formula; space group; measured; functional; remark; result
Li3GdSb2; P-3m1, trigonal; -; DFT (r2SCAN); -; "maximum local moment m_max 7.07 μB; saturation magnetization 0.00 T; energy gain of the FM state over the most stable alternative spin configuration -1 meV per magnetic atom"
pyrochlore Lu2V2O7; -; ordered moment 0.95 μB (powder, for V, 5 K, SQUID saturation moment per V), net moment 0.176 μB/atom (at 5 K, by magnetisation measurements, on a polycrystal); DFT (r2SCAN); -; "maximum local moment m_max 0.83 μB; saturation magnetization 0.19 T; magnitude of the spin polarization at the Fermi level 100 %; energy gain of the FM state over the most stable alternative spin configuration 9 meV per magnetic atom"
Co8Rh15MoS32; R-3m, rhombohedral; -; DFT (r2SCAN); the magnetic order is undecided; "maximum local moment m_max 2.13 μB; saturation magnetization 0.04 T"
Ba7Cu24MgO32; Cm, monoclinic; -; r2SCAN+U; -; "maximum local moment m_max 0.63 μB; saturation magnetization 0.00 T"